First-principles data

Calculations on Li3AgH4Se4 in P2 with DFT (PBEsol) yield a calculated smallest direct gap of 2.046 eV. Calculations on C4H20Cl6Ir2O6 in P-1 (ε_[100] = +1.5%, uniaxial) with HSE12 yield a calculated smallest direct gap of 4.307 eV. With DD-r2SCANH, we obtain for AgCNO in Pnnm a calculated smallest direct gap of 4.870 eV and a median energy of the optical transitions of 11.07 eV. With DFT (r2SCAN), we obtain for wurtzite-derived zinc silicon nitride (strained +1.5% in shear between [001] and [100]) a calculated smallest direct gap of 4.186 eV. Calculations on C2H6Zn in P21/c with GW (G0W0 from HSE06) yield a calculated smallest direct gap of 7.251 eV. With hybrid DFT (HSE06), we obtain for ordered Cs2Cd0.5Zn0.5Sn in C2/m (lattice parameters set to Rb4CdZnSn2 values) a calculated smallest direct gap of 0.508 eV. Calculations on Cs2NaCoC6N6 in Fm-3m (+2.4% biaxial strain in the (001) plane) with HLE17 yield a calculated smallest direct gap of 4.417 eV. Calculations on C6H6BrN in P21/m (under 3 GPa pressure) with MS1 yield a calculated smallest direct gap of 4.010 eV. With vdW-DF, we obtain for LN-type zinc metatitanate (strained +2.25% in shear between [0001] and [1-100]) a calculated smallest direct gap of 3.013 eV. Measurements on unstrained ZnTiO3 (R-3) find a band gap of 3.1 eV. With HSE06+D3, we obtain for SnHf4S7Se3 in P3m1 (ε_[11-20] = +2.4%, uniaxial) a calculated smallest direct gap of 2.048 eV, an energy relative to the unstrained cell of 5.158 meV/atom and a uniaxial stress, positive in tension of 2.930 GPa. Calculations on BiAsSe3 in P21/m with PBE0 yield a calculated smallest direct gap of 1.699 eV. Calculations on ZrBaS4 in C2/c with DFT (PBEsol) yield a calculated smallest direct gap of 1.782 eV. With RS-DDH, we obtain for SrZnO2 (strontium zinc oxide) in Cmcm a calculated smallest direct gap of 4.546 eV. When SrZnO2 (Pnma) is measured, the band gap is 3.95 eV (nanostructure, optical absorption edge). With r2SCANh, we obtain for PbMgS2 in I-42d a calculated smallest direct gap of 2.614 eV. With DD-RSH-CAM, we obtain for C22H15F2O6P in P1 a calculated smallest direct gap of 6.404 eV. With PBEsol0, we obtain for tetragonal SrTiO3 in I4/mcm a calculated smallest direct gap of 4.064 eV. Experimentally, it has a band gap of 3.26 eV (perovskite, single crystal, 3 K, optical absorption).